{"formula": "CsPo", "sg": "Pbam", "case": "(001) in-plane biaxial strain of +3%, no out-of-plane cell relaxation", "xc": "PBEsol", "harmonic average of the effective mass of holes over crystal directions [m₀]": 0.492, "E_strain [meV atom⁻¹]": 5.646, "⟨σ_∥⟩ (tension positive) [GPa]": 0.659}
{"formula": "ordered Ge₀.₇₅Si₀.₂₅", "sg": "P2₁/m", "case": "(001) in-plane biaxial strain of +2%, no out-of-plane cell relaxation", "xc": "GFN1-xTB (tight binding)", "remark": "without LO-TO splitting", "top zone-centre optical mode [cm^-1]": 383}
{"formula": "USiS", "sg": "P4/nmm", "case": "biaxial ε_∥ = +0.8%, (001) plane", "xc": "PBEsol", "unit cell dimension a [Å]": 3.741, "c [Å]": 7.806, "density ρ [g/cc]": 9.064, "average nearest-neighbor distance [Å]": 2.665, "shortest center-to-vertex distance in the S coordination polyhedron [Å]": 2.675, "d_max from S to its first coordination shell [Å]": 2.745, "observed": "unstrained USiS (P4/nmm): a = 3.767, c = 8.285 Å (diffraction); unstrained USiS (tetragonal, P4/nmm): density = 8.42 g/cm³ (calculated from X-ray cell)"}
{"formula": "Mg5STe4", "sg": "Imm2", "xc": "PET-OMat-S+D3(BJ) (machine-learned potential)", "G_Hill [GPa]": 12.72, "VRH Young's modulus [GPa]": 34.54, "ν (Hill average)": 0.357, "polycrystalline longitudinal sound velocity [km s⁻¹]": 3.980, "isotropic aggregate V_S [km s⁻¹]": 1.875, "elastic Debye temperature θ_D [K]": 201.1}
{"formula": "Hf2TaW6", "sg": "C2/m", "xc": "PBEsol", "remark": "without LO-TO splitting", "top zone-centre optical mode [cm^-1]": 194}
{"formula": "HfPtVS₆", "sg": "P312", "xc": "LDA", "density of states N(E) averaged over approximately E_F ± 0.2 eV [states/eV per atom]": 0.431, "degree of spin polarisation around E_F [%]": 99.82, "largest atomic spin magnetic moment [μ_B]": 0.952}
{"formula": "NiAu5In2", "sg": "Pmm2", "xc": "r²SCAN-L", "density of states N(E) averaged over approximately E_F ± 0.2 eV [states/eV per atom]": 0.394}
{"formula": "UCoAl", "sg": "P6̄2m", "case": "biaxial ε_∥ = +0.75%, (0001) plane", "xc": "PET-OMat-S (machine-learned potential)", "mean atomic volume [A^3/atom]": 17}
{"formula": "NbAlMo₆", "sg": "P4/mmm", "xc": "rVV10", "density of states N(E) averaged over approximately E_F ± 0.2 eV [states/eV per atom]": 0.867}
{"formula": "AlTeS", "sg": "P21/c", "case": "+4.5% shear strain between [010] and [001]", "xc": "r2SCAN", "calculated band-gap energy [eV]": 0.0}
{"formula": "SiSTe", "sg": "P2/m", "xc": "PBEsol", "remark": "doubtful: it includes the strain energy of another functional's geometry", "formation energy [eV per atom]": -0.2}
{"formula": "Pb₃SnSe₃Te", "sg": "Amm2", "case": "(001) in-plane biaxial strain of -3%, no out-of-plane cell relaxation", "xc": "HSE06", "calculated band-gap energy [eV]": 0.0}
{"formula": "AlBi₂Se₄", "sg": "R3̄m", "xc": "r2SCAN", "density of states N(E) averaged over approximately E_F ± 0.2 eV [states/eV per atom]": 0.311}
{"formula": "NbNi", "sg": "P4/mmm", "xc": "r2SCAN", "mean atomic volume [A^3/atom]": 14}
{"formula": "Cd₄SSe₂Te", "sg": "P4̄m2", "xc": "Stillinger-Weber (force field)", "K_0 [GPa]": 51}
{"formula": "USSe", "sg": "Pnma", "case": "uniaxial [100] strain of +1.5%", "xc": "HSE06", "remark": "doubtful", "calculated band-gap energy [eV]": 0.2}
{"formula": "HfCo₂Ga", "sg": "Pm3̄m", "xc": "r2SCAN", "remark": "doubtful: it includes the strain energy of another functional's geometry", "total-energy difference E − E(ordered Fm3̄m) [meV atom⁻¹]": 107.3}
{"formula": "Nb₄Mo₈IrRh₃", "sg": "Cm", "case": "biaxial ε_∥ = +1.5%, (001) plane", "xc": "r²SCAN+SOC", "calculated band-gap energy [eV]": 0.0}
{"formula": "Pd₂Ge", "sg": "P4/nmm", "xc": "PBEsol", "density of states N(E) averaged over approximately E_F ± 0.2 eV [states/eV per atom]": 0.186, "G_Hill [GPa]": 39.63, "VRH Young's modulus [GPa]": 110.4, "relative total energy (P6̄2m phase taken as zero) [meV atom⁻¹]": 56.91, "ν (Hill average)": 0.393, "polycrystalline longitudinal sound velocity [km s⁻¹]": 4.647}
{"formula": "CuAlSTe", "sg": "Ama2", "xc": "vdW-DF-cx", "remark": "doubtful: it includes the strain energy of another functional's geometry", "total-energy difference E − E(ordered I212121) [meV atom⁻¹]": 41.41}
{"formula": "Mg₂Y₃Al", "sg": "P3̄m1", "case": "constrained to the Mg₂Y₃In lattice", "xc": "PET-OMat-S (machine-learned potential)", "G_Hill [GPa]": 27.76, "VRH Young's modulus [GPa]": 68.07, "elastic constant C11 [GPa]": 89.52, "elastic constant C12 [GPa]": 22.29, "elastic constant C13 [GPa]": 12.42, "elastic constant C33 [GPa]": 99.52}
{"formula": "GeO₂", "sg": "P2₁", "xc": "PBEsol", "remark": "doubtful", "average nearest-neighbor distance [Å]": 1.739, "Ge-site bond length averaged over the 4 nearest neighbours [Å]": 1.747}
{"formula": "Ba₄RuAu", "sg": "C2/m", "xc": "r2SCAN", "formation energy [eV per atom]": -0.1}
{"formula": "NaAuSe", "sg": "Cmme", "xc": "N12", "electron effective mass m* [m₀]": 0.33}
{"formula": "InSiTe₃", "case": "two-dimensional structure", "xc": "TASK", "E_vac − E_VBM [eV]": 5.5}
{"formula": "rock-salt SrO", "xc": "PBEsol", "formation energy [eV per atom]": -2.8, "observed": "formation enthalpy = -592 kJ/mol (298 K)"}
{"formula": "LaAuPb", "sg": "P6₃mc", "case": "[11̄00], [0001] shear strain component = +0.75%", "xc": "MACE-MPA-0 (machine-learned potential)", "wavenumber of the lowest-lying optical phonon at the Brillouin zone centre (negative if imaginary) [cm^-1]": 47.82}
{"formula": "Rb₄IrS₄", "sg": "C2/m", "case": "constrained to the Cs₄IrS₄ lattice", "xc": "HSE06", "magnetic moment per atom [μB per atom]": 0.3}
{"formula": "Ba₂Au₃In₄Ga", "sg": "P4̄m2", "xc": "r2SCAN", "density of states N(E) averaged over approximately E_F ± 0.2 eV [states/eV per atom]": 0.514}
{"formula": "RhNi₃Ag₂", "sg": "Amm2", "xc": "PET-OMat-S (machine-learned potential)", "G_Hill [GPa]": 46.21, "VRH Young's modulus [GPa]": 126.0, "ν (Hill average)": 0.363, "polycrystalline longitudinal sound velocity [km s⁻¹]": 4.631, "isotropic aggregate V_S [km s⁻¹]": 2.149, "elastic Debye temperature θ_D [K]": 301.3}
{"formula": "KAgCl3", "sg": "C2/c", "xc": "SCAN+rVV10", "calculated band-gap energy [eV]": 0.0}
{"formula": "Ga₅Sb₂AsS₃", "sg": "Pmm2", "xc": "r2SCAN", "harmonic average of the effective mass of holes over crystal directions [m₀]": 0.210}